Calculated properties

[r2SCAN, from the optical spectrum] Hf₂ZrCo₂Si₃ (hafnium zirconium cobalt silicide) [Cmcm]: plasma frequency ωp of the free electrons = 2.78 eV
[r2SCAN, from the optical spectrum] Zr-Cr-Fe compound Zr₉Cr₄Fe [P6₃/mmc]: plasma frequency ωp of the free electrons = 1.62 eV
[r2SCAN, from the optical spectrum] Sc5Ge3 [P63/mcm]: plasma frequency ωp of the free electrons = 1.73 eV
[r2SCAN+rVV10, from the optical spectrum] RaY₂O₂ (radium yttrium oxide) [I4/mmm]: plasma frequency ωp of the free electrons = 1.79 eV
[r2SCAN, from the optical spectrum] Sc₆Sn₂O (scandium tin oxide) [P3̄m1]: plasma frequency ωp of the free electrons = 2.34 eV
[r2SCAN, from the optical spectrum] Ho-Ni-Ga compound Ho₄NiGa₁₂ [Im3̄m]: plasma frequency ωp of the free electrons = 3.50 eV
[r2SCAN, from the optical spectrum] Zr₅S₇ (zirconium sulfide) [P1̄]: plasma frequency ωp of the free electrons = 2.54 eV
[r2SCAN, from the optical spectrum] scandium nickel borocarbide [I4/mmm]: plasma frequency ωp of the free electrons = 4.56 eV
[r2SCAN, from the optical spectrum] Pd-In compound Pd₅In₂ [Ibam]: plasma frequency ωp of the free electrons = 5.37 eV
[r2SCAN, from the optical spectrum] Cu₃V₄O₁₂ (copper vanadium oxide) [Im3̄]: plasma frequency ωp of the free electrons = 1.92 eV
[r2SCAN, from the optical spectrum] In-Sn compound In₂Sn [C2/m]: plasma frequency ωp of the free electrons = 9.64 eV
[r2SCAN, from the optical spectrum] HoRuSi [Pnma]: plasma frequency ωp of the free electrons = 2.96 eV
[PBEsol, from the optical spectrum] LiLa3Se4 [Pm-3m], wavelength: 633, thickness: 10: plasma frequency ωp of the free electrons = 4.03 eV
[r2SCAN, from the optical spectrum] Y₄As₃S [I4/mmm]: plasma frequency ωp of the free electrons = 3.82 eV
[r2SCAN, from the optical spectrum] Sr-Ni-In compound Sr₃Ni₄In₄ [I4̄3m]: plasma frequency ωp of the free electrons = 2.65 eV
[r2SCAN, from the optical spectrum] Ti₄Zn₂O (titanium zinc oxide) [C2/m]: plasma frequency ωp of the free electrons = 2.35 eV
[r2SCAN, from the optical spectrum] Hf₂ZnN (hafnium zinc nitride) [Cmcm]: plasma frequency ωp of the free electrons = 3.52 eV
[r2SCAN, from the optical spectrum] La2Rh2Sn [C2/c]: plasma frequency ωp of the free electrons = 2.53 eV
[PBEsol, from the optical spectrum] LaMg2Bi2 [P-3m1], wavelength: 633, thickness: 10: plasma frequency ωp of the free electrons = 3.23 eV
[r2SCAN, from the optical spectrum] TaFeB₃ (tantalum iron boride) [Cmcm]: plasma frequency ωp of the free electrons = 3.28 eV
[r2SCAN, from the optical spectrum] AlB2-type MgB2 [P6/mmm]: plasma frequency ωp of the free electrons = 7.10 eV [observed: plasma energy 6.3 eV (roughly, along c, from the spectral weight below 1.7 eV, at room temperature, by ellipsometry and reflectivity, on a single crystal)]
[r2SCAN, from the optical spectrum] V₂Si (vanadium silicide) [Pnma]: plasma frequency ωp of the free electrons = 1.57 eV
[r2SCAN, from the optical spectrum] Zr₅N₆ (zirconium nitride) [C2/m]: plasma frequency ωp of the free electrons = 4.51 eV
[r2SCAN, from the optical spectrum] Hf-Pd compound Hf₂Pd [I4/mmm], wavelength: 633, thickness: 10: plasma frequency ωp of the free electrons = 4.80 eV
[r2SCAN, from the optical spectrum] Th4Ge3S [R-3m]: plasma frequency ωp of the free electrons = 2.93 eV
[r2SCAN, from the optical spectrum] Cu2HfIn [Fm-3m]: plasma frequency ωp of the free electrons = 5.59 eV